Benchmark for C2H6F3NOSi (P21/c)

Volume. Calculations give 9.55 Å³/atom with r2SCAN+rVV10. In the lab it is 10.52 Å³/atom (133 K, diffraction).